Compound, Symmetry, Case, Functional, Remark, Calculated lowest direct band-gap energy E_dir [eV], experimental value
GaP, -, -, GGA-PBE, -, 1.566, smallest direct gap = 2.74 eV
FeAs2, Pnnm, -3% uniaxial strain along [100], r²SCAN, -, 0.681, -
InGaN2, P3m1, -1% biaxial strain in the (0001) plane, HSE06@PBE, -, 1.374, "In0.5Ga0.5N (alloy, wurtzite, P63mc): band gap = 1.75 eV (film, 295 K, optical absorption)"
2H-GeC, -, "+2% equibiaxial strain in (0001), other strain components zero", GFN1-xTB (tight binding), -, 2.610, -
tetragonal SnHfSe4, #82, cell parameters taken from HfSnS4, DFT-LDA, doubtful: it relaxed to a cell whose proportions differ from the given one's by over 8%, 0.881, -
SrAlGeH, P3m1, "+2% biaxial strain in the (0001) plane, other dimensions held", GLLB-SC, -, 1.892, -
B1 PbTe, -, -, PW91, -, 0.716, "smallest direct gap = 0.32 eV (rocksalt, 300 K)"
GaAl2P3, I-4m2, -, HSE06@PBE, -, 2.594, -
antifluorite Na2Te, -, -, HSE06@PBE, -, 2.844, -
tetragonal Al2GaN3, #139, "+3% [100] uniaxial strain, lateral dimensions fixed", HSE06@PBE, -, 4.162, "Al2GaN3 (alloy, P63mc): band gap = 4.87 eV (film, optical transmittance and reflectance)"
AlBN2, P-4m2, +1.5% biaxial strain in the (001) plane, HSE06@PBE, -, 4.325, -
cubic C, #227, at p = 10 GPa, GW (G0W0 from PBE), -, 7.449, "C (diamond, Fd-3m) at ambient pressure: smallest direct gap = 7.02 eV (single crystal, 295 K, type IIb, optical)"
tetragonal ordered Sc0.5In0.5N, #115, under biaxial strain of -2% in the (001) plane, GGA-PBEsol, -, 1.905, -
tetragonal ordered ZnSe0.5Te0.5, #115, -, PBE0@PBE, -, 2.606, "ZnSe0.5Te0.5 (alloy, F-43m): band gap = 2.12 eV"
cubic BP, -, at p = 5 GPa, HSE06@PBE, -, 4.372, "BP (F-43m): smallest direct gap = 4.25 eV (film, photo- and electroreflectance)"
hexagonal La2O2S, #164, at p = 16 GPa, HSE06@PBE, -, 4.985, -
antifluorite Na2Se, Fm-3m, "+3% uniaxial strain along [001], other dimensions held", rSCAN, -, 2.493, -
rhombohedral NaHF2, #166, -, GW (G0W0 from PBE), -, 11.49, -
MgHgS2, P-4m2, +2% biaxial strain in the (001) plane, HSE06@PBE, -, 2.116, -
antifluorite Rb2Te, #225, -, HSE06@PBE, -, 2.912, -
zinc-blende CdS, -, "-2.25% equibiaxial strain in (111), other strain components zero", GGA-PBE, -, 1.097, "unstrained CdS (sphalerite, F-43m): band gap = 2.42 eV (298 K)"
B1 CaTe, -, under biaxial strain of +1% in the (001) plane, GW (G0W0 from PBE), -, 3.977, -
zircon-type LuPO4, -, -, HSE, -, 7.991, band gap = 8.27 eV (approximate)
tetragonal Li2CN2, #139, shear strain of +5.4% between the [100] and [001] directions, HSE06@PBE, -, 4.868, -
rhombohedral AlF3, -, under biaxial strain of -1.5% in the (0001) plane, PBEsol+D3, -, 7.765, unstrained AlF3 (R-3c): band gap = 11.0 eV (approximate value)
rock-salt CaS, -, uniaxial strain ε = -2% along [001], GW (G0W0 from PBE), -, 4.914, "unstrained CaS (NaCl type, Fm-3m): smallest direct gap = 5.34 eV (single crystal, 2 K, direct gap at X point)"
rhombohedral ordered Ga0.75Al0.25P, #160, cell parameters taken from Ga3AlAs4, HSE, -, 1.973, -
rock-salt PbSe, #225, under biaxial strain of -1.5% in the (111) plane, GGA-PBE, -, 0.375, "unstrained PbSe (rocksalt, Fm-3m): smallest direct gap = 0.29 eV (300 K, direct)"
cubic Li3Sb, #225, uniaxial strain ε = -2.25% along [111], PBEsol+D3(BJ), -, 2.777, "Li3Sb (Fm-3m): smallest direct gap = 3.1 eV (film, optical)"
hexagonal CdCsBr3, -, -, HSE06@PBE, -, 4.024, optical gap = 4.1 eV (experimental value quoted from earlier work)
tetragonal TiSi2C3, #119, -, HSE, -, 1.702, -
LiInSi, F-43m, -, PBEsol+D3, doubtful: the gap is so narrow that the bands may be crossed or inverted, 0.771, -